First-principles data

Task: estimate the r2SCAN+D4 result for a (001) slab of indium monoarsenide (InAs) [Pa3̄, #205] (11.1 Å film).
Answer: EA 4.39 eV
Experimentally, InAs (F-43m) has an electron affinity of 4.9 eV.

Q: What does PBE+D3(BJ) give for a (101̄0) slab of wurtzite zinc monoxide (11.2 Å film)?
A: The EA is 4.91 eV.
When it is measured, the electron affinity is 4.6 eV (single crystal, (10-10) face, sputtered and annealed, extrapolated to time zero after annealing, ARUPS).